Simulation summary

| crystal | space group | method | result | expt. |
|---|---|---|---|---|
| AgF6GaTl2 | Fm-3m, No. 225 | r2SCAN meta-GGA | formation energy -2.23 eV per atom | - |
| RbTaF6 (rubidium hexafluorotantalate) | Fm-3m, No. 225 | HSE06 hybrid DFT | calculated band gap 8.86 eV | - |
| CoGaY | P-62m, No. 189 | r2SCAN meta-GGA | magnetic moment 0.00 μB per atom | - |
| Mn(NH2)2 | C2/c | r²SCAN+rVV10 | volume 8.9 Å³ per atom | Mn(NH2)2 (I41/acd): volume = 9.42 Å³/atom (diffraction) |
| CsSnBr3 | C2/m | HSE06 hybrid DFT | calculated band gap 2.16 eV | - |
| BrOOs | Pmmn, No. 59 | r²SCAN+D3 | density 8.84 g/cm³; energy above competing phases 505 meV/atom; states at Fermi level 0.39 per eV per atom | - |
| Ga2Ho3Mg3Rh | P-62m, No. 189 | r2SCAN meta-GGA | formation energy -0.59 eV per atom | - |
| α-CoI2 | P-3m1 | r²SCAN+U+rVV10 | spin polarisation of a current along its best direction 0.0 %; largest altermagnetic splitting 0.00 eV; mean altermagnetic splitting 0.000 eV | - |